With SG4, we obtain for BiCsHIn in No. 156 a volume of 32.3 Å³/atom.

With PBEsol+D3(BJ), we obtain for SSi in No. 36 (+1% (010) biaxial strain) a volume of 20.6 Å³/atom.

With PBEsol, we obtain for In3GaNSb3 in Pm a volume of 27.2 Å³/atom.

With SCAN+rVV10, we obtain for pyrite-type ZnSe2 in Pa-3 a volume of 20.6 Å³/atom.

Calculations on ordered GaP0.2Sb0.8 in No. 82 with PET-OMat-S+D3(BJ) (machine-learned potential) yield a volume of 26.8 Å³/atom.

With PBEsol, we obtain for AuMg3Pt2 in No. 123 (-0.75% (110) biaxial strain) a volume of 15.8 Å³/atom.

With PBEsol, we obtain for NaTbO2 in I41/amd (-1% biaxial strain in the (001) plane) a volume of 13.5 Å³/atom.

Calculations on CdPSb in No. 5 (+0.5% uniaxial deformation along [100]) with MACE-MPA-0 (machine-learned potential) yield a volume of 27.9 Å³/atom.

With rev-vdW-DF2, we obtain for Sn3PtS4Se2Te2 in P1 a volume of 25.3 Å³/atom.

With LDA, we obtain for ordered Cd0.5Zn0.5Rh in No. 225 a volume of 14.2 Å³/atom.

Calculations on delafossite AgAlO2 in No. 166 (under 1.5 GPa) with PBEsol yield a volume of 10.9 Å³/atom. When AgAlO2 (P63/mmc) at ambient pressure is measured, the volume is 11.09 Å³/atom (diffraction).

Calculations on ClH2LuS2 in No. 11 with r²SCAN yield a volume of 18.1 Å³/atom.

With mBEEF, we obtain for BrKO6Pd in No. 149 a volume of 14.6 Å³/atom.

Calculations on Ag2CuO6Pd3 in No. 10 with SevenNet-0 (machine-learned potential) yield a volume of 13.5 Å³/atom.

With SevenNet-0 (machine-learned potential), we obtain for AuNiPdTi in No. 119 a volume of 14.7 Å³/atom.

With HSE06+D3(BJ), we obtain for Se2I2BrCl in P1 a volume of 34.7 Å³/atom.

With HSE06, we obtain for GeMgO4Zn in No. 74 a volume of 10.2 Å³/atom.

Calculations on Ga2TaTi4V in No. 139 with PBEsol yield a volume of 15.4 Å³/atom.

Calculations on CaLaPd in No. 63 with SevenNet-l3i5 (machine-learned potential) yield a volume of 31.2 Å³/atom.

With HSE06, we obtain for GaNbNi4 in No. 12 (-1% (010) biaxial strain) (remark: doubtful: it relaxed to a cell whose proportions differ from the given one's by over 8%) a volume of 12.1 Å³/atom.

Calculations on CuSn2 in No. 225 with PBEsol yield a volume of 21.7 Å³/atom.

Calculations on AgSrZn in No. 129 with r²SCAN yield a volume of 25.8 Å³/atom.

With PET-OMat-S (machine-learned potential), we obtain for As2AuTi6 in No. 189 a volume of 16.8 Å³/atom.

Calculations on AcNaSeTe in No. 160 with PET-OMat-S (machine-learned potential) yield a volume of 34.2 Å³/atom.

Calculations on BaBi2Mn2 in No. 139 with BEEF-vdW yield a volume of 30.4 Å³/atom.

With PBEsol, we obtain for Bi6Ca2In3Sr in No. 12 a volume of 28.9 Å³/atom.

With HSE06, we obtain for ScZrRu2 in P4/mmm a volume of 16.7 Å³/atom.

With SOGGA11, we obtain for ReVB2 in Amm2 a volume of 9.9 Å³/atom.

Calculations on MnP-type PW with HSE06 yield a volume of 14.3 Å³/atom. Measurements on it find a volume of 14.39 Å³/atom (diffraction).

With PBEsol, we obtain for As3Sc6Se2Te in No. 12 a volume of 20.6 Å³/atom.

With SCAN+rVV10, we obtain for Ge2SSe2Te in P3m1 a volume of 23.2 Å³/atom.

Calculations on AsGa2InN2 in No. 44 with r²SCAN yield a volume of 16.0 Å³/atom.